Calculated properties

Crystal & Space group & Case & lab value & Functional & Result \\
\hline
urea (CH4N2O) & P-421m, no. 113 & - & optical gap 6.18 eV (optical data) & rMGGAC & calculated smallest direct gap 6.157 eV \\
orthorhombic Ga4PAsSb2 & Amm2, no. 38 & - & - & HSE06 & calculated smallest direct gap 0.719 eV; median energy of the optical transitions 4.389 eV \\
trigonal Mg2HgS2Te & P3m1, no. 156 & uniaxial strain ∥ [0001]: -0.5% & - & HSE06 & calculated smallest direct gap 0.401 eV; energy relative to the unstrained cell 0.143 meV/atom; uniaxial stress, positive in tension -0.317 GPa \\
monoclinic HgZnS2 & P21/m, no. 11 & - & - & HSEsol & calculated smallest direct gap 1.656 eV; hole mass (harmonic mean over directions) 0.384 m_e \\